SrReO$_{3}$ (Imma) / DFT-r2SCAN / ΔH$_{f}$ -2.31 eV/atom
MnTi$_{7}$Ta$_{2}$O$_{20}$ (Cmmm) / r2SCAN+U / ΔH$_{f}$ -3.19 eV/atom
CsNiCrF$_{6}$ (Imma) / DFT-r2SCAN / total magnetic moment per atom 0.00 μ_B/atom
CsPbF3 (R3c) / r2SCAN+rVV10 / density ρ 6.15 g/cm3 / formation energy with respect to competing phases 8 meV atom⁻¹ / cohesive energy 4.05 eV/atom [measured: CsPbF3 (Pm-3m): density = 6 g/cm³]
SnSiP2 (R3m) / DFT-HSE06 / calculated minimum direct energy gap 1.33 eV
strontium thorate (Pnma) / DFT-HSE06 / calculated band gap 5.49 eV
NaI (Fm-3m) / r2SCAN+rVV10 / ΔH$_{f}$ -1.47 eV/atom [measured: formation enthalpy = -287.7 kJ/mol (compiled standard enthalpy)]
Cs$_{2}$ScVF$_{6}$ (I4/mmm) / r2SCAN+U / maximum magnetic moment on an individual atom 2.55 Bohr magnetons / J$_{s}$ 0.00 T / energy by which FM order is favored over the best competing order -1 meV per magnetic atom
CoMn$_{2}$F$_{6}$ (P2/m) / r2SCAN+U / ΔH$_{f}$ -2.68 eV/atom
NaSbSe$_{2}$ (C2/c) / r2SCAN+rVV10 / density ρ 4.76 g/cm3 / cohesive energy 3.08 eV/atom [measured: NaSbSe2 (β, NaCl type, high-temperature modification, Fm-3m): density = 4.73 g/cm³ (X-ray density)]
Ag$_{3}$SCl (R32) / DFT-r2SCAN / average volume per atom 22.1 A^3/atom
Mg$_{2}$Pt$_{2}$Sn (P3m1) / DFT-PBE / average volume per atom 19.3 A^3/atom
DyCu2Si2 (No. 139) / DFT-r2SCAN / average volume per atom 15.5 A^3/atom
Sr$_{2}$Co$_{2}$O$_{5}$ (Amm2) / r2SCAN+U / ΔH$_{f}$ -2.09 eV/atom
NdPt$_{3}$B (P4mm) / DFT-PBE / average volume per atom 16.7 A^3/atom [measured: volume = 16.06 Å³/atom (diffraction)]
K2NiMnCl6 (P21/m) / r2SCAN+U+rVV10 / density ρ 2.92 g/cm3 / formation energy with respect to competing phases 19 meV atom⁻¹
Fe$_{2}$NiBe$_{3}$ (P6$_{3}$/mmc) / DFT-r2SCAN / calculated band gap 0.00 eV
BaFe$_{4}$S$_{7}$ (Cm) / DFT-r2SCAN / total magnetic moment per atom 0.00 μ_B/atom
CdMn$_{2}$Te$_{4}$ (Fd$\bar{3}$m) / DFT-r2SCAN / total magnetic moment per atom 1.14 μ_B/atom
K3NaW2Tc2O12 (I-4m2) / r2SCAN+rVV10 / ΔH$_{f}$ -2.19 eV/atom
cerium hexaboride (Pm$\bar{3}$m) / DFT-PBEsol / PBEsol energy gap between non-f states at the valency found in the Hubbard-I limit 0.0 eV
HfPtCu (Cmcm) / DFT-r2SCAN / average volume per atom 16.4 A^3/atom
Na$_{5}$Co$_{2}$F$_{12}$ (P1) / PBE+U / density ρ 3.02 g/cm3
Cs$_{3}$Rb$_{3}$SeS$_{2}$ (P$\bar{6}$2m) / r2SCAN+rVV10 / ΔH$_{f}$ -1.28 eV/atom
CsAgF$_{3}$ perovskite / DFT-PBE / average volume per atom 19.0 A^3/atom [measured: volume = 17.94 Å³/atom (diffraction)]
LuAsO$_{3}$ (Pnma) / DFT-HSE06 / calculated minimum direct energy gap 4.48 eV
SrPtGe$_{3}$ (I4mm) / DFT-r2SCAN / density ρ 8.07 g/cm3 / formation energy with respect to competing phases -25 meV atom⁻¹ / cohesive energy 4.48 eV/atom / total DOS at the Fermi energy 0.30 per eV per atom
Ba2AgNiO4 (Cmmm) / DFT-r2SCAN / density ρ 6.50 g/cm3 / formation energy with respect to competing phases 123 meV atom⁻¹ / cohesive energy 4.66 eV/atom
NiRhF$_{7}$ (C222$_{1}$) / r2SCAN+U / density ρ 4.47 g/cm3 / formation energy with respect to competing phases 22 meV atom⁻¹
CrWCl$_{6}$ (R3) / r2SCAN+U+rVV10 / total magnetic moment per atom 0.75 μ_B/atom
K$_{4}$ZnP$_{2}$ (R$\bar{3}$m) / DFT-PBE / average volume per atom 34.9 A^3/atom [measured: volume = 34.53 Å³/atom (diffraction)]
lithium magnesium orthosilicate (Pc) / DFT-r2SCAN / density ρ 2.64 g/cm3 / cohesive energy 5.43 eV/atom